Crystal; Symmetry; System; observed; Method; Remark; Calculated Eg [eV]
orthorhombic MoSSe; Pmma, #51; 2D slab, 1 layer thick; MoSSe (P3m1): optical gap 1.78 eV (film, 1 layer, 0 K, photoluminescence of the neutral exciton); HSEsol; -; 2.1
cubic ordered BaSrSi0.75Ge0.25; P-43m, #215; -; -; DFT-LDA; doubtful: the gap is so narrow that the bands may be crossed or inverted; 0.1